Calculated properties

Within r2SCAN, NaInS2 (I-42d, no. 122) (remark: without LO-TO splitting) is found to have a top optical phonon of 334 cm⁻¹. Experimentally, NaInS2 (rhombohedral layered, R-3m) has a highest zone-centre phonon of 293 cm⁻¹ (film, 300 K, Raman).
LuCuO2 (P63/mmc) was studied in PBEsol (remark: doubtful), where its lattice thermal conductivity along the c axis at 300 K equals 14.81 W/(m K).
Within rev-vdW-DF2, AuMg2AlTe4 (I-42m, no. 121) (1.5 GPa) is found to have a volume of 31 Å³ per atom.
Within PET-OMat-S (machine-learned potential), In4AsP3 (Pm-3m, no. 221) (remark: without LO-TO splitting) is found to have a top optical phonon of 220 cm⁻¹.
Cd3Hg2Se5 (I-4m2, no. 119) (-2% axial strain in the [100] direction) was studied in MACE-MPA-0+D3(BJ) (machine-learned potential), where its volume equals 29 Å³ per atom.
Pd9AlIn2 (Immm, no. 71) ((001) in-plane biaxial strain of +0.8%) was studied in r2SCAN, where its lowest optical phonon at the zone centre (negative if imaginary) equals 60.98 cm⁻¹.
Within r2SCAN, La2AgGa3 (Cm, no. 8) is found to have a volume of 23 Å³ per atom.
Within DD-RSH-CAM+SOC, BiSbIn2O6 (Pmn21) (+1% uniaxial strain along [001]) is found to have a calculated smallest direct gap of 3.524 eV.